[DFT-PBE] Mn₃ZnN (manganese zinc nitride) in Pm-3m (remark: not the ground state): net spin moment = 0.83 μ_B/atom
[DFT (LDA)] CsRbLi₄Cl₆ (cesium rubidium lithium chloride) in C2/m, (001) in-plane biaxial strain of +1%: me* = 0.42 m_0
[DFT-PBEsol] Na₃SbAs₂Cl₂ in Fmm2: longest Na bond length in the first coordination shell = 3.587 angstrom
[HSE06@PBE] CsAuSe (cesium gold selenide) in Cmcm, ε_[100] = +2.4%, uniaxial: calculated band gap Eg = 2.58 eV
[DFT-PBE] CuZnO₂ (copper zinc oxide) in P-4m2: net spin moment = 0.23 μ_B/atom
[DFT-PBEsol] ordered PdGe₀.₂₅Si₀.₇₅ in P2₁: calculated band gap Eg = 0.00 eV
[r2SCAN+rVV10] tin(II) oxide in Fm-3m: E − E(Cmce, form 1) = 438.5 meV atom⁻¹
[DFT-r2SCAN] wurtzite HgTe in P63mc: mean atomic volume = 35.6 Å3/atom; vs experiment: HgTe (F-43m): volume 33.85 Å³/atom (diffraction)
[PET-OMAD-S (machine-learned potential)] ordered GaP₀.₂Sb₀.₈ in R3m: E_f = -0.14 eV atom⁻¹
[PET-OMAD-S+D3(BJ) (machine-learned potential)] CuPt-ordered InGaSb2 in R3m: mean atomic volume = 30.4 Å3/atom
[GFN1-xTB (tight binding)] SbB5P6 in Amm2: mean atomic volume = 17.1 Å3/atom
[HSE06@PBE] ordered ZnS₀.₅Se₀.₅ in P3m1, ε_[11-20] = +1.5%, uniaxial: calculated band gap Eg = 2.42 eV
[MS2] Cd₆SeSTe₄ in C222 (remark: doubtful: it includes the strain energy of another functional's geometry): E_f = -0.44 eV atom⁻¹
[DFT-PBEsol] CrMoN₂ (chromium molybdenum nitride) in P4/mmm: net spin moment = 0.48 μ_B/atom
[MACE-MPA-0 (machine-learned potential)] Y₂ScAlO₆ (yttrium scandium aluminum oxide) in P-6m2, (0001) in-plane biaxial strain of +0.5%: lowest zone-centre optic mode frequency (negative when imaginary) = 101.0 1/cm
[DFT-r2SCAN] W2TiRuO8 in Cm: density of states within about 0.4 eV of the Fermi energy = 0.266 states/eV per atom